When the (001) surface of NaReO4 [I41/a] (8.7 Å film) is calculated with HSE06@PBE, the calculated band gap E_g is 5.2 eV. We ran r2SCAN on a slab cut parallel to the (11-20) plane of tantalum nitride TaN (about 10 Å thick) and found that its calculated band gap E_g is 0.0 eV. We ran PBEsol on ZnSiO3 [R32] and found that its calculated band gap E_g is 2.9 eV. When the (010) surface plane of sodium platinum oxide Na2PtO2 [Immm] (4.6 Å film) is calculated with HSE06@PBE (remark: doubtful: the step to a band edge, which was taken from another method's bands, may not hold here), the calculated band gap E_g is 1.5 eV. When ordered Ba0.5Sr0.5Hf0.5Ti0.5O3 [F-43m] is calculated with revPBE, the calculated band gap E_g is 2.4 eV. We ran GW (G0W0@PBE) on c-BN and found that its calculated band gap E_g is 6.0 eV. Experimentally, it has a band gap of 6.0 eV (cubic). When α-quartz SiO2 [P3221] is calculated with PBEsol+D3, the calculated band gap E_g is 5.7 eV. When it is measured, the band gap is 9.0 eV (quartz, approximate). We ran HSEsol on the (001) surface of Mg4Sb2O [I4/mmm] (7.2 Å film) and found that its calculated band gap E_g is 0.0 eV. We ran HSEsol on the (10-10) surface plane of B8 MgTe (7.3 Å film) and found that its calculated band gap E_g is 2.2 eV. When bulk MgTe (F-43m) is measured, the band gap is 3.6 eV. We ran PBE on ordered Mg2CdPI0.5Cl2.5 [I4/mmm] and found that its calculated band gap E_g is 0.3 eV. When AgCuPdSn intermetallic [Pmn21] is calculated with PBEsol, the calculated band gap E_g is 0.0 eV. When a two-dimensional crystal of aluminum gallium selenide AlGa5Se6 is calculated with PBE, the calculated band gap E_g is 1.9 eV. When the (11-20) surface of MgZnSSe [P3m1] (8.1 Å film) is calculated with HSE06@PBE, the calculated band gap E_g is 3.6 eV. We ran PBEsol+D3 on rutile-type CaBr2 [P42/mnm] and found that its calculated band gap E_g is 4.3 eV. We ran PBEsol on the tungsten molybdenum nitride W2MoN3 [P-6m2] and found that its calculated band gap E_g is 0.0 eV. When the (10-10) surface plane of wurtzite ZnSe [P63mc] (3.5 Å film) is calculated with PBE, the calculated band gap E_g is 2.2 eV. Measurements on bulk ZnSe (wurtzite, P63mc) find a band gap of 2.8 eV (300 K, direct). When the (11-20) surface of AuGaSeTe [R3m] (4.3 Å film) is calculated with PBEsol, the calculated band gap E_g is 1.6 eV. When the (110) surface of LuNiP [F-43m] (8.2 Å film) is calculated with HSE06 (remark: doubtful: the step to a band edge, which was taken from another method's bands, may not hold here), the calculated band gap E_g is 0.3 eV. When ordered Hf0.5Zr0.5GeO4 [P422] is calculated with PBEsol, the calculated band gap E_g is 3.6 eV. When the (010) surface of ZnSiS3 [Cc] (22.2 Å film) is calculated with HSE06@PBE, the calculated band gap E_g is 2.8 eV. When a two-dimensional crystal of ZrSSe [P3m1] (1 layer) is calculated with PBE+D3(BJ), the calculated band gap E_g is 0.6 eV. Measurements on ZrSSe (P-3m1) find a band gap of 1.46 eV (single crystal, n-type, approximate). When the (100) surface plane of GeSc2Te4 [I-4m2] (5.8 Å film) is calculated with HSE06, the calculated band gap E_g is 1.3 eV. When ordered Zn0.5Cd0.5S0.5Se0.25Te0.25 [Pm] is calculated with LDA, the calculated band gap E_g is 0.0 eV. When the (11-20) surface plane of ordered Zn0.5Hg0.5Te [R3m] (11.3 Å film) is calculated with HSEsol, the calculated band gap E_g is 1.5 eV.